Calculated properties

[PBE+D3(BJ)] 4H-SiC in P63mc, (10-10) surface, 10.7 Å film, hydrogen-capped: electron affinity = 2.4 eV
[HSE06@PBE] In3Ga3Se4Te2 in Cm, sheet, 2 layers (remark: doubtful): electron affinity = 3.9 eV
[PBE] ScAsSeTe2, sheet (remark: doubtful): electron affinity = 5.1 eV
[PBE] Li5Cl3Br2 in R-3m, (11-20) surface, 7.2 Å film: electron affinity = 1.8 eV
[LDA] GeSi₅ in Imm2, (100) surface plane, 7.8 Å thick hydrogen-passivated film: electron affinity = 3.7 eV
[PBE] SrSiN₂ in P2₁/c, (010) surface plane, 7.3 Å thick layer: electron affinity = 1.7 eV
[PBE+D3(BJ)] ordered Ga₀.₂Al₀.₈Sb in Imm2, (100) surface plane, 8.7 Å thick layer: electron affinity = 3.8 eV
[PBEsol] ordered Ga₀.₅Al₀.₅N in P4/mmm, (110) surface plane, 14.5 Å thick layer: electron affinity = 3.7 eV
[HSE06@PBE] zinc-blende GaP in F-43m, (110) surface, 3.9 Å film: electron affinity = 3.4 eV [observed: electron affinity 3.74 eV ((110) face, photoemission ionisation energy less the band gap)]
[PBE] CdS in P63/mmc, (11-20) surface, 11.5 Å film: electron affinity = 4.9 eV [observed: CdS (P63mc): electron affinity 4.8 eV (single crystal, photoemission)]
[LDA] NaKCl2 in R-3m, (11-20) surface, 6.4 Å film: electron affinity = 2.1 eV
[r2SCAN] HfO2 in Pbca, (001) surface, 10.1 Å film: electron affinity = 3.7 eV [observed: HfO2 (phase not stated): electron affinity 2.5 eV]
[PBEsol] diaspore (HAlO2) in Pnma, (010) surface, 7.1 Å film: electron affinity = 2.6 eV
[PBEsol] AgHf2N3 in R-3m, (11-20) surface, 8.2 Å film: electron affinity = 3.3 eV
[PBE+D3(BJ)] ordered In₀.₂Ga₀.₄Al₀.₄As in Cm, (010) surface plane, 4.1 Å thick layer: electron affinity = 3.6 eV
[HSE06@PBE] BiSbSeTe2 in C2/m, sheet, 2 layers: electron affinity = 4.3 eV
[LDA] ordered GaSe₀.₅S₀.₅ in R3m, sheet, N = 3 layers (remark: doubtful): electron affinity = 4.2 eV
[HSE06@PBE] GaBN₂ in R3m, (11-20) surface plane, 8.6 Å thick layer: electron affinity = 2.7 eV
[PBE] CdSiAs₂, (11-20) film, ~8 Å thick, indexed on the ordered crystal's axes, outermost As replaced by Bi: electron affinity = 4.1 eV
[HSE06@PBE] MgGeN₂ in P3m1, (11-20) surface plane, 6.4 Å thick layer: electron affinity = 3.6 eV
[PBEsol] TiO₂, (101) film, ca. 10 Å thick: electron affinity = 4.7 eV
[PBEsol] TiCoBi in F-43m, (110) surface plane, 4.2 Å thick layer: electron affinity = 4.1 eV
[RPBE] stishovite (SiO₂) in P4₂/mnm, (110) surface plane, 15.0 Å thick layer: electron affinity = 4.0 eV [observed: SiO2 (amorphous): electron affinity 0.9 eV (298 K)]
[PBEsol] SrAgSeF in P4/nmm, (100) surface plane, 8.4 Å thick layer: electron affinity = 3.0 eV
[HSE06@PBE] ordered AgBr₀.₅I₀.₅ in R3m, (11-20) surface plane, 8.9 Å thick layer: electron affinity = 3.9 eV
[HSE06+D3(BJ)] ordered Zr₀.₅Ti₀.₅O₂ in Pmn2₁, (100) surface plane, 7.8 Å thick layer: electron affinity = 2.9 eV
[r2SCAN] Cs2O in R-3m, (11-20) surface, 6.4 Å film: electron affinity = 1.3 eV [observed: Cs2O (R-3m): electron affinity 0.6 eV (n-type)]
[PBE] cubic KBH₄ in F-43m, (001) surface plane, 10.0 Å thick layer: electron affinity = 0.9 eV
[HSE06] chalcostibite CuSbS2 in Pnma, (100) surface, 12.0 Å film: electron affinity = 4.7 eV [observed: CuSbS2 (Pnma): electron affinity 3.43 eV (XPS)]
[PBE] ZrSiC₂ in R3m, (11-20) surface plane, 8.3 Å thick layer: electron affinity = 2.9 eV
[PW91] Hf₂ZrS₂Se₄, sheet: electron affinity = 5.2 eV
[WC] zinc-blende Si₀.₅Ge₀.₅, (110) surface plane, 7.9 Å thick hydrogen-passivated film: electron affinity = 3.2 eV